Simulation summary

| formula | space group | case | theory | remark | result | experiment |
|---|---|---|---|---|---|---|
| ordered Sn0.375Ge0.625 | P-43m | - | DFT (r2SCAN) | - | N(E_F) 0.025 states/eV per atom | - |
| RhRu | P2/m | biaxially strained by +2.25% in the (010) plane, cell otherwise fixed | DFT (PBE) | - | N(E_F) 1.199 states/eV per atom; strain-induced change in total energy 27.84 meV/atom; mean biaxial stress (tension positive) 13.40 GPa | - |
| fcc Ni | - | - | DFT (LDA) | - | N(E_F) 1.637 states/eV per atom; average Fermi velocity 2.985 10⁵ m/s; spin polarization near E_F -80.16 %; maximum site-projected spin moment 0.604 μB | ordered moment 0.6 μB (for Ni, reduced to saturation at 0 K) |
| CdGeS2 | I4/mcm | - | rev-vdW-DF2 | - | N(E_F) 0.358 states/eV per atom | - |
| Ni2CoSi6 | Immm | - | DFT (PBEsol) | - | N(E_F) 0.144 states/eV per atom | - |
| ordered Hf0.5Zr0.5Se2 | R-3m | biaxially strained by +1% in the (0001) plane, cell otherwise fixed | DFT (PBEsol) | - | N(E_F) 0.304 states/eV per atom; strain-induced change in total energy 3.334 meV/atom; mean biaxial stress (tension positive) 2.516 GPa | - |
| fluorite-type CoSi2 | Fm-3m | - | DFT (PBE) | - | N(E_F) 0.350 states/eV per atom; average Fermi velocity 7.425 10⁵ m/s; arithmetic mean of the Voigt and Reuss shear moduli 66.19 GPa; Hill-averaged Young's modulus 176.8 GPa; elastic constant C11 237.9 GPa; elastic constant C12 149.6 GPa | Young's modulus 160 GPa, C11 225 GPa (single crystal, 298 K, ultrasonic), C12 138 GPa (single crystal, 298 K, ultrasonic) |
| rock-salt TaC | Fm-3m | -1.5% uniaxial strain along [111] | DFT (PBE) | - | N(E_F) 0.316 states/eV per atom; average Fermi velocity 9.585 10⁵ m/s; axial stress under uniaxial loading (tensile positive) -6.534 GPa | - |
| Bi7Br3 | C2/m | at 2 GPa | DFT (PBEsol) | - | N(E_F) 0.500 states/eV per atom | - |
| rutile NbO2 | - | - | DFT (PBEsol) | - | N(E_F) 0.516 states/eV per atom | - |
| CoSb6Se2 | P-62m | - | DFT (PBEsol) | - | N(E_F) 0.694 states/eV per atom | - |
| WReO6 | P4/mmm | at 6 GPa | revTPSS | - | N(E_F) 0.160 states/eV per atom | - |
| TaCoAl2 | I-4m2 | - | vdW-DF-C09 | - | N(E_F) 0.612 states/eV per atom; average Fermi velocity 3.177 10⁵ m/s | - |
| 1T-WTe2 | - | - | WC | - | N(E_F) 0.345 states/eV per atom; average Fermi velocity 3.510 10⁵ m/s | - |
| Au3CuSn4 | P-3m1 | (0001) plane strained biaxially by +1% | DFT (PBE) | - | N(E_F) 0.349 states/eV per atom; strain-induced change in total energy 1.668 meV/atom; mean biaxial stress (tension positive) 1.316 GPa | - |
| MnCoNi6 | P4/mmm | +1.6% biaxial strain in the (001) plane | LAK | - | N(E_F) 0.731 states/eV per atom; spin polarization near E_F -66.45 %; maximum site-projected spin moment 3.672 μB | - |
| YB6 | Pm-3m | - | DFT (PBE) | - | N(E_F) 0.120 states/eV per atom; arithmetic mean of the Voigt and Reuss shear moduli 79.55 GPa; Hill-averaged Young's modulus 206.8 GPa; elastic constant C11 456.3 GPa; elastic constant C12 30.63 GPa; elastic constant C44 35.20 GPa | Young's modulus 383 GPa |
| VTa2C3 | P-3m1 | - | DFT (PBE) | doubtful | N(E_F) 0.395 states/eV per atom | - |
| cubic perovskite RuSrO3 | - | - | WC | - | N(E_F) 0.554 states/eV per atom; spin polarization near E_F 7.41 %; maximum site-projected spin moment 0.862 μB | RuSrO3 (Pnma): ordered moment 1.4 μB (for Ru, neutron powder diffraction) |
| NiSi2 | Fm-3m | - | DFT (LDA) | - | N(E_F) 0.307 states/eV per atom | - |
| AlPbSiH | P3m1 | lattice parameters set to BaAlSiH values | DFT (LDA) | - | N(E_F) 0.178 states/eV per atom; average Fermi velocity 5.094 10⁵ m/s | - |
| Pb3Ge5 | Cm | - | RPBE | - | N(E_F) 0.196 states/eV per atom | - |
| Cu3Au-type Cu3Pt | - | - | DFT (PBE) | doubtful | N(E_F) 0.454 states/eV per atom; average Fermi velocity 5.779 10⁵ m/s | - |
| C15 V2Ta | Fd-3m | - | DFT (PBE) | - | N(E_F) 1.919 states/eV per atom | - |
| MnW | Cmmm | +1.12% [100]/[001] shear strain | vdW-DF-cx | - | N(E_F) 0.845 states/eV per atom; average Fermi velocity 4.517 10⁵ m/s; spin polarization near E_F 39.78 %; maximum site-projected spin moment 1.412 μB; strain-induced change in total energy 0.690 meV/atom; shear stress σ_s 1.456 GPa | - |
| WSiC2 | P3m1 | -2.4% biaxial strain in the (0001) plane | DFT (r2SCAN) | - | N(E_F) 0.290 states/eV per atom; average Fermi velocity 4.549 10⁵ m/s | - |
| VS2 | P-3m1 | - | DFT (LDA) | - | N(E_F) 0.652 states/eV per atom; average Fermi velocity 3.742 10⁵ m/s | - |
| Sb | Pm-3m | at 1 GPa | AM05 | - | N(E_F) 0.453 states/eV per atom; average Fermi velocity 16.61 10⁵ m/s | - |
| Al4Ni3Pt | P4/mmm | (001) plane strained biaxially by +1.6% | DFT (PBE) | - | N(E_F) 0.410 states/eV per atom; mean biaxial stress (tension positive) 1.055 GPa | - |
| In2Zr4BO | P-3m1 | - | DFT (LDA) | - | N(E_F) 0.429 states/eV per atom | - |
| VSeTe | P-3m1 | - | DFT (LDA) | - | N(E_F) 0.348 states/eV per atom; spin polarization near E_F -10.45 %; maximum site-projected spin moment 0.759 μB | - |
| AlAg | Pmmn | - | DFT (r2SCAN) | - | N(E_F) 0.216 states/eV per atom | - |